Simulation summary

With DSH, we obtain for a neutral Ca-on-Cd antisite in Cs2CaCd2Te4 [C2/m] (36-atom cell) a computed widest gap near the Fermi level of 2.969 eV and a computed gap between filled and empty levels of 2.969 eV. With HSE, we obtain for neutral Zn on the In site (site 2 of 2) in Br3 In1 Zn1 [P1, #1] (30-atom cell) a computed widest gap near the Fermi level of 1.561 eV, a computed gap between filled and empty levels of 1.281 eV, a net spin moment of the cell of 1 μB and a largest spin moment on one atom of 0.362 μB. Calculations on Li1 O7 P2 Ti1 [P2$_{1}$, #4] with HSE (remark: doubtful) yield a computed widest gap near the Fermi level of 3.174 eV. Calculations on a Cs-on-Ba substitution in Ba3 Ni1 O4 [R$\bar{3}$c, #167] (1 in 12) with r2SCAN+rVV10 yield a computed widest gap near the Fermi level of 0.753 eV and a computed gap between filled and empty levels of 0.000 eV. With HISS, we obtain for Fe1 H1 O2 [P1, #1] a computed widest gap near the Fermi level of 4.380 eV, a computed gap between filled and empty levels of 4.380 eV and a largest spin moment on one atom of 4.192 μB. Experimentally, Fe1 H1 O2 (Pnma) has an ordered moment of 4.45 μB (powder, for Fe, neutron diffraction). Calculations on F3 H1 Li4 [Pm$\bar{3}$m, #221] with evGW0@r2SCAN yield a computed widest gap near the Fermi level of 11.66 eV and a computed gap between filled and empty levels of 11.66 eV. Calculations on Ba2 Bi1 O6 Sc1 [Fm$\bar{3}$m, #225] with HSE yield a computed widest gap near the Fermi level of 3.664 eV and a computed gap between filled and empty levels of 3.664 eV. Calculations on a Ga-on-Ge substitution in Ge1 O4 Sr2 [Fddd, #70] (1 in 4) with HSE yield a computed widest gap near the Fermi level of 4.171 eV, a computed gap between filled and empty levels of 0.315 eV, a net spin moment of the cell of 1 μB and a largest spin moment on one atom of 0.225 μB. Calculations on Cd1 O3 Zn2 [P2$_{1}$, #4] with HSE yield a computed widest gap near the Fermi level of 1.837 eV and a computed gap between filled and empty levels of 1.837 eV. Calculations on Al1 Ga7 N5 P3 [Pm, #6] with B3LYP yield a computed widest gap near the Fermi level of 0.526 eV and a computed gap between filled and empty levels of 0.526 eV. Calculations on a Co-on-Ru substitution in a sheet of I3 Ru1 (1 in 8) with HSE (remark: doubtful: the cell isn't fully relaxed) yield a computed widest gap near the Fermi level of 1.356 eV, a computed gap between filled and empty levels of 1.356 eV, a net spin moment of the cell of 5 μB and a largest spin moment on one atom of 0.841 μB. Calculations on Li3 O4 Ru1 [P2/c, #13] with r2SCANh yield a computed widest gap near the Fermi level of 2.440 eV, a computed gap between filled and empty levels of 2.440 eV and a largest spin moment on one atom of 2.025 μB. Calculations on a Rh-on-Ga substitution in Ga2 Te5 [I4/m, #87] (1 in 8) with HSE yield a computed widest gap near the Fermi level of 1.082 eV and a computed gap between filled and empty levels of 1.082 eV. As measured, Ga2 Te5 (I4/m) has a smallest direct gap of 1.36 eV (film, optical absorption corrected for scattering). With RS-DDH, we obtain for a neutral vacant Br site (next to 2 Ca and 1 Hg) in Br6 Ca2 Hg1 [C2/m, #12] (27-atom cell) (remark: doubtful) a computed widest gap near the Fermi level of 1.623 eV, a computed gap between filled and empty levels of 1.623 eV, a net spin moment of the cell of 1 μB and a largest spin moment on one atom of 0.365 μB. Calculations on Ca4Ta4SO13 [P1] (close pair) with vdW-DF3-opt2 yield a computed widest gap near the Fermi level of 1.708 eV and a computed gap between filled and empty levels of 1.708 eV. Calculations on a Br-on-F substitution (next to 2 Cu) in Cu1 F5 Hg1 [P$\bar{1}$, #2] (1 in 20) with LC-ωPBE (remark: doubtful) yield a computed widest gap near the Fermi level of 6.874 eV and a computed gap between filled and empty levels of 6.874 eV. Calculations on CaGe2O5 [P-1] with r2SCAN+D3(BJ) yield a computed widest gap near the Fermi level of 3.561 eV and a computed gap between filled and empty levels of 3.561 eV. With r²SCAN, we obtain for an As-on-In substitution in Ag1 In1 Se2 [R$\bar{3}$m, #166] (1 in 7) a computed widest gap near the Fermi level of 0.399 eV and a computed gap between filled and empty levels of 0.399 eV. Measurements on undoped Ag1 In1 Se2 (chalcopyrite, I-42d) find a band gap of 1.24 eV. Calculations on Lu substituting for Sb (site 1 of 2) in hexagonal GeSb4Te7 [P-3m1] (1 in 12) with HISS+SOC yield a computed widest gap near the Fermi level of 0.308 eV and a computed gap between filled and empty levels of 0.308 eV. Measurements on GeSb4Te7 (amorphous) find an optical gap of 0.5 eV (film, optical transmission). Calculations on As3 Ga2 In4 P3 [P$\bar{4}$m2, #115] with HSEsol yield a computed widest gap near the Fermi level of 0.941 eV and a computed gap between filled and empty levels of 0.941 eV. Calculations on a P-on-Si substitution (site 3 of 7) in Ge5 Si7 [Pmm2, #25] (1 in 28) with LDA yield a computed widest gap near the Fermi level of 0.303 eV and a computed gap between filled and empty levels of 0.000 eV. Calculations on a neutral O vacancy (site 4 of 4) in Rb4CuSi2O7 [P-1] (28-atom cell) with DSH yield a computed widest gap near the Fermi level of 4.299 eV, a computed gap between filled and empty levels of 4.299 eV, a net spin moment of the cell of 2 μB and a largest spin moment on one atom of 0.866 μB. Calculations on Al1 Ga5 P3 Sb3 [Pmm2, #25] with HSE yield a computed widest gap near the Fermi level of 0.959 eV and a computed gap between filled and empty levels of 0.959 eV. With DD-RSH-CAM, we obtain for M-GdNbO$_{4}$ a computed widest gap near the Fermi level of 6.080 eV, a computed gap between filled and empty levels of 6.080 eV and a largest spin moment on one atom of 6.988 μB. Experiment gives it an optical gap of 4.93 eV (from a fit that allows for excitons, at an unstated temperature, by diffuse reflectance, on a powder).